- delafossite PdCoO2 (space group R-3m), -0.75% uniaxial strain along [1-100]: HSE06 (remark: without LO-TO splitting) maximum zone-center phonon frequency (no LO-TO splitting) 755 cm^-1; vs experimental value: unstrained PdCoO2 (delafossite, R-3m): highest zone-centre phonon = 730 cm⁻¹ (single crystal)
- In1 Pd3 Se2 Sn1 (space group R-3m): PET-OMat-S (machine-learned potential) (remark: without LO-TO splitting) maximum zone-center phonon frequency (no LO-TO splitting) 249 cm^-1
- Ag3 Rb1 Se2 (space group P-3m1): r2SCAN (remark: without LO-TO splitting) maximum zone-center phonon frequency (no LO-TO splitting) 265 cm^-1
- CsHHfF6 (space group P1): HSE12 (remark: without LO-TO splitting) maximum zone-center phonon frequency (no LO-TO splitting) 1733 cm^-1
- Co1 Cr2 (space group Fd-3m): PET-OMat-S (machine-learned potential) (remark: without LO-TO splitting) maximum zone-center phonon frequency (no LO-TO splitting) 369 cm^-1
- In6 P5 Sb1 (space group P3m1): GFN1-xTB (tight binding) (remark: without LO-TO splitting) maximum zone-center phonon frequency (no LO-TO splitting) 352 cm^-1
- C3 Ge2 Hf1 Si4 (space group Cm): r2SCAN (remark: without LO-TO splitting) maximum zone-center phonon frequency (no LO-TO splitting) 830 cm^-1
- ordered Sn0.6Ge0.2Si0.2 (space group R3m), +3.6% shear strain between [1-100] and [0001]: PBEsol (remark: without LO-TO splitting) maximum zone-center phonon frequency (no LO-TO splitting) 353 cm^-1
- InAl2N3 (space group P-3m1), at 6 GPa: PBEsol (remark: without LO-TO splitting) maximum zone-center phonon frequency (no LO-TO splitting) 722 cm^-1
- ZnY2O4 (space group Cmcm): MACE-MPA-0 (machine-learned potential) (remark: without LO-TO splitting) maximum zone-center phonon frequency (no LO-TO splitting) 536 cm^-1
- Au1 Ca2 P1 (space group Fm-3m): PET-MAD-S 1.6 (machine-learned potential) (remark: without LO-TO splitting) maximum zone-center phonon frequency (no LO-TO splitting) 193 cm^-1
- Mg3 O8 Sn1 Zn3 (space group C2/m): r2SCAN (remark: without LO-TO splitting) maximum zone-center phonon frequency (no LO-TO splitting) 622 cm^-1
- ordered In0.75Ga0.25P0.75As0.25 (space group Amm2), +3% biaxial strain in the (001) plane: PBEsol (remark: without LO-TO splitting) maximum zone-center phonon frequency (no LO-TO splitting) 320 cm^-1
- Cd4HgSSe4 (space group R3m), +0.8% biaxial strain in the (0001) plane: r2SCAN (remark: without LO-TO splitting) maximum zone-center phonon frequency (no LO-TO splitting) 270 cm^-1
- B2 Fe1 O6 Sc1 (space group R-3): PBEsol (remark: not the ground state; without LO-TO splitting) maximum zone-center phonon frequency (no LO-TO splitting) 1205 cm^-1
- Bi2 Ge2 S1 Te4 (space group R3m): rVV10 (remark: without LO-TO splitting) maximum zone-center phonon frequency (no LO-TO splitting) 188 cm^-1
- Hg7 Se6 Te1 (space group R3m), on the lattice of Cd7Se6Te: PBEsol (remark: without LO-TO splitting) maximum zone-center phonon frequency (no LO-TO splitting) 182 cm^-1
- Ge1 La1 Na1 O4 (space group P4/nmm): PBEsol (remark: without LO-TO splitting) maximum zone-center phonon frequency (no LO-TO splitting) 826 cm^-1
- VPt (space group P4/mmm), +4.5% biaxial strain in the (100) plane: PBEsol (remark: without LO-TO splitting) maximum zone-center phonon frequency (no LO-TO splitting) 168 cm^-1
- ordered Cd0.5Mg0.5S (space group Pmn2_1), +2.4% uniaxial strain along [001]: PBEsol (remark: without LO-TO splitting) maximum zone-center phonon frequency (no LO-TO splitting) 347 cm^-1
- Cs3Bi3Te2SSe3 (space group Cm): r2SCAN (remark: without LO-TO splitting) maximum zone-center phonon frequency (no LO-TO splitting) 209 cm^-1
- Cu2 In1 (space group Cmcm): HISS (remark: without LO-TO splitting) maximum zone-center phonon frequency (no LO-TO splitting) 204 cm^-1
- ordered Ba0.5Ca0.5Ga2O4 (space group Imm2), at 10 GPa: PBEsol (remark: without LO-TO splitting) maximum zone-center phonon frequency (no LO-TO splitting) 795 cm^-1
- ZnSe (space group P3m1), +3% biaxial strain in the (0001) plane: PBEsol (remark: without LO-TO splitting) maximum zone-center phonon frequency (no LO-TO splitting) 236 cm^-1; vs experimental value: unstrained ZnSe (zincblende, F-43m): highest zone-centre phonon = 207 cm⁻¹ (Raman scattering)
- Ba1 Pd1 Si1 Zn2 (space group I4mm): PBEsol (remark: without LO-TO splitting) maximum zone-center phonon frequency (no LO-TO splitting) 285 cm^-1
- VS2 (vanadium disulfide) (space group Pa-3), on the lattice of MnS2: MACE-MPA-0 (machine-learned potential) (remark: without LO-TO splitting) maximum zone-center phonon frequency (no LO-TO splitting) 420 cm^-1; vs experimental value: unstrained VS2 (P-3m1): highest zone-centre phonon = 390 cm⁻¹ (powder, 5 K, far-infrared absorption in a CsI pellet)
- Al1 Ga2 N5 Y2 (space group R3m): HSE06 (remark: without LO-TO splitting) maximum zone-center phonon frequency (no LO-TO splitting) 774 cm^-1
- Al2 As1 Ga2 N3 (space group Cm): PET-OMat-S (machine-learned potential) (remark: without LO-TO splitting) maximum zone-center phonon frequency (no LO-TO splitting) 647 cm^-1
- rhombohedral aluminum carbide (space group R-3m), -1% uniaxial strain along [1-100]: PBEsol (remark: without LO-TO splitting) maximum zone-center phonon frequency (no LO-TO splitting) 859 cm^-1; vs experimental value: unstrained Al4C3 (R-3m): highest zone-centre phonon = 864.4 cm⁻¹ (powder, Raman)
- Cu4In3GaO8 (space group P-3m1): PET-MAD-S 1.6 (machine-learned potential) (remark: without LO-TO splitting) maximum zone-center phonon frequency (no LO-TO splitting) 724 cm^-1
- Ca1 Ge1 Pd2 Si1 (space group I4mm): MACE-MPA-0 (machine-learned potential) (remark: without LO-TO splitting) maximum zone-center phonon frequency (no LO-TO splitting) 277 cm^-1
- ordered Ge0.5SiSn0.5PbC2 (space group P1), -0.5% uniaxial strain along [001]: PBEsol (remark: without LO-TO splitting) maximum zone-center phonon frequency (no LO-TO splitting) 736 cm^-1